Formula; Space group; Case; experimental value; Functional; Remark; Theoretical energy gap [eV]
RhHf₂; I4/mmm; -; RhHf2 (Ti2Ni type, Fd-3m): band gap = 0 eV (a metal, no gap); HSE06 hybrid DFT; -; 0.00
Pt₄ZrS₇Se₃; P3m1; (0001) in-plane biaxial strain of +1.6%, no out-of-plane cell relaxation; -; r2SCAN+rVV10; doubtful: the gap is so narrow that the bands may be crossed or inverted; 0.10
Sc4N2Te3; Pnma; -3% uniaxial strain along [100]; -; r2SCANh; -; 1.85
PbGe10C3; Imm2; -; -; GFN1-xTB (tight binding); -; 0.00
CaIrO3-type Al₂O₃; -; under an applied pressure of 3 GPa; Al2O3 (R-3c) at ambient pressure: band gap = 8.8 eV; GLLB-SC; -; 8.10
Al₅Ga₃PAs₇; Pm; uniaxial strain ε = +0.8% along [001]; -; HSE06 hybrid DFT; -; 1.92
In₄Pd₆AgAu; P3m1; -; -; HSE06 hybrid DFT; -; 0.00
Pt₅Co₃Ti; Imm2; at the lattice parameters of TiCo₃Ni₅; -; DFT (PBEsol); -; 0.00
TaLi₇O₆; R3; -; -; GW (G0W0 from r2SCAN); -; 7.00
Ga₃AsBi₂; P4/mmm; at the lattice parameters of Ga₃PBi₂; -; DFT (PBEsol); -; 0.00
ReKBr₆; R3̄; (0001) biaxial strain, ε = -2%; -; OFR2; -; 0.00
AlCuNiSc; P3̄m1; -; -; DFT (PBEsol); -; 0.00
CrCs₃O₈; I4̄2m; -; -; RS-DDH; -; 5.23
4H-SiC; P6₃mc; +4.5% shear deformation between [11̄00] and [112̄0]; unstrained SiC (4H, P63mc): band gap = 3.1 eV (298 K); HSE06 hybrid DFT; -; 2.75
PbSi₄O₉; P6̄c2; -; -; WC; -; 3.15
NiBa₂O₄; Fd3̄m; -; -; HSE06 hybrid DFT; -; 0.00
CS₂; Cmce; -; -; HISS; -; 4.62
MgZnHg2Te4; I-42m; -; -; r2SCAN meta-GGA; -; 0.76
Mn2Pd4InP; R-3m; -; -; HSE06 hybrid DFT; -; 0.00
Pb2MgCdSn2Se6; C2; -1.5% biaxial strain in the (010) plane, other dimensions held; -; r2SCAN meta-GGA; -; 0.27
ε-FeSi; P213; -1.5% biaxial strain in the (110) plane; unstrained FeSi (B20 cubic chiral, P213): band gap = 0.06 eV (single crystal, electrical resistivity); HSEsol; -; 1.40
CaHF; P4/nmm; -; -; PBEsol+D3; -; 2.46
Ta₂TiHfSi₈; P2; +2.25% shear deformation between [001] and [010]; -; DFT (PBEsol); -; 0.00
CoGeO3; R32; spins ferromagnetic; -; DFT (PBEsol); -; 0.00
Ni₅Pd₅Co₂; C2/m; -; -; optPBE-vdW; -; 0.00
AlLuB₂O₆; R3̄; (0001) biaxial strain, ε = +0.8%; -; r2SCAN+D4; -; 6.41
C₆H₃F₃; C2/c; under an applied pressure of 1 GPa; -; HSE06+D3; -; 5.55
Al₅Ni₂RhCo₂; P4mm; -; -; mBEEF; -; 0.00
NiGeF₄; Pmn2₁; -; -; DFT (PBEsol); -; 0.66
Nb₃MnSi₂Sn₂; P6̄m2; at the lattice parameters of Nb₃TiSi₂Sn₂; -; r2SCAN meta-GGA; -; 0.00
CsAgPdSe2; Imm2; on the lattice of CsKPdSe2; -; DFT-LDA; -; 0.00
SnZnAg₂SeTe₃; Cm; -; -; N12-SX; -; 0.30